Calculated properties

HSE06 gives the Ti4NiZn (110) surface (space group P4/mmm) (slab thickness = 8.4 Å) (remark: doubtful) an E_vac − EF of 4.03 eV.

HSE06 gives Ba5Nb4O15 (space group P-3m1) a computed widest band gap in the vicinity of the Fermi level of 4.153 eV and a computed ε(lowest unoccupied) − ε(highest occupied) of 4.153 eV. In experiments on it, the band gap is 3.78 eV (powder, diffuse reflectance).